Computed values

Calculations on Ca2Fe2O5 (space group Pnma) with r²SCAN+U yield a volume of 12.4 Å³ per atom. Measurements on it find a volume of 12.40 Å³/atom (diffraction).

Calculations on V2W4O17 (space group P1) with r2SCAN meta-GGA yield a volume of 14.3 Å³ per atom.